{"compound": "C12H11Cl3CoN6", "space_group": "P-1", "system": "pressure: 1 GPa", "method": "rVV10", "lowest q = 0 optical phonon frequency ν_opt (minus sign if imaginary) [cm-1]": 16.08}
{"compound": "Co5Al7", "space_group": "Amm2", "system": "+1.5% shear deformation between [100] and [010]", "method": "DFT (r2SCAN)", "mean density of states in a window of roughly ±0.4 eV centred on EF [states/eV per atom]": 0.715, "spin polarization near the Fermi level [%]": -34.10, "largest on-site spin moment [μB]": 1.243}
{"compound": "Sn3GeO8", "space_group": "Immm", "system": "-0.8% biaxial strain in the (001) plane", "method": "DFT (r2SCAN)", "volume per atom [Å³ per atom]": 11}
{"compound": "HfZrSi4C6", "space_group": "Cm", "system": "+2% (001) biaxial strain", "method": "DFT-PBEsol", "hole effective mass mh* harmonically averaged over directions [m_0]": 0.969, "E_strained − E_unstrained [meV atom⁻¹]": 7.787, "mean biaxial stress (tension positive) [GPa]": 5.505}
{"compound": "LaIn2O4", "space_group": "Cmcm", "method": "hybrid DFT (HSE06)", "calculated band gap [eV]": 0.0}
{"compound": "C14H4S12", "space_group": "P-1", "method": "DFT (LDA)", "calculated smallest direct gap [eV]": 0.988}
{"compound": "Mn3CoGa4", "space_group": "P4/mmm", "system": "+2% biaxial strain in the (110) plane, other dimensions held", "method": "DFT-PBEsol", "mean nearest-neighbor separation [Å]": 2.573, "shortest Ga–neighbor distance in the first coordination shell [Å]": 2.479, "longest Ga–neighbour distance in the first coordination sphere [Å]": 2.750}
{"compound": "YPd5Al2", "space_group": "I4/mmm", "method": "BEEF-vdW", "calculated band gap [eV]": 0.0}
{"compound": "NiAg2Cu3Sn6", "space_group": "P3m1", "method": "DFT (r2SCAN)", "mass density [g/cm³]": 8.250, "mean nearest-neighbor separation [Å]": 2.625, "unit-cell parameter a [Å]": 4.151, "cell length c [Å]": 15.88, "average distance from the Ni site to its 8 nearest neighbors [Å]": 2.620}
{"compound": "Hg3ZnSe2Te2", "space_group": "R3m", "method": "PET-OMat-S (machine-learned potential)", "volume per atom [Å³ per atom]": 32}
{"compound": "PtPdAgIn", "space_group": "Pmmm", "method": "hybrid DFT (HSE06)", "remark": "doubtful: it includes the strain energy of another functional's geometry", "formation energy [eV/atom]": -0.5}
{"compound": "tin antimonide (SnSb)", "space_group": "R3m", "method": "optB88-vdW", "mean density of states in a window of roughly ±0.2 eV centred on EF [states/eV per atom]": 0.138}
{"compound": "CuC2N3", "space_group": "Pnma", "method": "hybrid DFT (HSE06)", "calculated band gap [eV]": 4.1}
{"compound": "Sr2GaSe4", "space_group": "P2_1/c", "method": "PET-OMat-S (machine-learned potential)", "shear modulus (VRH average) [GPa]": 14.79, "isotropic Young's modulus in the Voigt–Reuss–Hill (VRH) scheme [GPa]": 38.20, "Poisson's ratio (Voigt–Reuss–Hill average)": 0.292, "polycrystalline longitudinal sound velocity [km/s]": 3.283, "vt (polycrystal) [km/s]": 1.780, "Debye temperature ΘD from the average sound velocity [K]": 193.6}
{"compound": "Zn6GeO8", "space_group": "Fm-3m", "system": "pressure: 6 GPa", "method": "LAK", "mean density of states in a window of roughly ±0.4 eV centred on EF [states/eV per atom]": 0.197}
{"compound": "L12 Fe3Ga", "space_group": "Pm-3m", "system": "-1.5% uniaxial strain along [111]", "method": "WC", "mean density of states in a window of roughly ±0.2 eV centred on EF [states/eV per atom]": 0.502, "mean Fermi speed [10⁵ m/s]": 2.756, "spin polarization near the Fermi level [%]": -17.08, "largest on-site spin moment [μB]": 2.330, "experimental value": "unstrained Fe3Ga (Fm-3m): ordered moment 1.7 μB (for Fe)"}
{"compound": "Au4In3Sb", "space_group": "Cmmm", "method": "SCAN+rVV10", "remark": "doubtful: it includes the strain energy of another functional's geometry", "formation energy [eV/atom]": -0.2}
{"compound": "LaRh2O6", "space_group": "P-31m", "system": "biaxially strained by +2.4% in the (10-10) plane, cell otherwise fixed", "method": "DFT (r2SCAN)", "mean density of states in a window of roughly ±0.2 eV centred on EF [states/eV per atom]": 0.278, "spin polarization near the Fermi level [%]": -91.12, "largest on-site spin moment [μB]": 0.815, "mean biaxial stress (tension positive) [GPa]": 6.851}
{"compound": "TiCrAl6", "space_group": "P4/mmm", "method": "TM", "net spin moment [Bohr magnetons per atom]": 0.2}
{"compound": "Pt2PdNiSi4", "space_group": "Pm", "method": "DFT (r2SCAN)", "volume per atom [Å³ per atom]": 14}
{"compound": "C8H4P2", "space_group": "P2_1/c", "method": "rVV10", "remark": "doubtful: it relaxed to a cell whose proportions differ from the given one's by over 8%", "average electron effective mass [m_0]": 1.43}
{"compound": "CrSeS", "space_group": "P3m1", "method": "rev-vdW-DF2", "volume per atom [Å³ per atom]": 18}
{"compound": "Ti2Cu2Co2ZnAl", "space_group": "P-4m2", "system": "on the lattice of Ti2Ir2Co2ZnAl", "method": "DFT (r2SCAN)", "elastic tensor component C33 [GPa]": 169.0, "elastic tensor component C44 [GPa]": 82.86, "Poisson's ratio (Voigt–Reuss–Hill average)": 0.320, "polycrystalline longitudinal sound velocity [km/s]": 5.507, "vt (polycrystal) [km/s]": 2.835, "Debye temperature ΘD from the average sound velocity [K]": 398.4}
{"compound": "Cd2Zn5S5Se2", "space_group": "R3m", "method": "Stillinger-Weber (force field)", "remark": "without LO-TO splitting", "top zone-centre optical mode [cm-1]": 451}
{"compound": "Pb2Zn2SeTe3", "space_group": "P-4m2", "method": "DFT (r2SCAN)", "remark": "doubtful: the gap is so narrow that the bands may be inverted", "average electron effective mass [m_0]": 0.88}
{"compound": "Cs3LuF6", "space_group": "Fm-3m", "system": "on the lattice of Cs3ScF6", "method": "SCAN+rVV10", "calculated band gap [eV]": 5.6}
{"compound": "GaAl3P3Bi", "space_group": "R3m", "method": "GFN1-xTB (tight binding)", "volume per atom [Å³ per atom]": 25}
{"compound": "A15 Mo3Al", "space_group": "Pm-3n", "system": "+2% uniaxial strain along [111], other dimensions held", "method": "MACE-MPA-0 (machine-learned potential)", "E_strained − E_unstrained [meV atom⁻¹]": 6.490, "uniaxial tensile stress (negative in compression) [GPa]": 6.570}
{"compound": "C2H12F6N6Ti", "space_group": "C2/m", "system": "-1.2% (001) biaxial strain", "method": "r2SCAN+D3(BJ)", "volume per atom [Å³ per atom]": 9}
{"compound": "InAlPAs", "space_group": "Pmm2", "system": "+3% uniaxial strain along [001]", "method": "DFT-PBEsol", "E_strained − E_unstrained [meV atom⁻¹]": 4.247, "uniaxial tensile stress (negative in compression) [GPa]": 1.972}
{"compound": "CuGeSiP3", "space_group": "Cm", "system": "-2.25% biaxial strain in the (100) plane", "method": "hybrid DFT (HSE06)", "mean density of states in a window of roughly ±0.4 eV centred on EF [states/eV per atom]": 0.073}
{"compound": "C24H12B2N4S4", "space_group": "P-1", "system": "pressure: 0.5 GPa", "method": "r2SCAN+D3(BJ)", "remark": "without LO-TO splitting", "top zone-centre optical mode [cm-1]": 3219}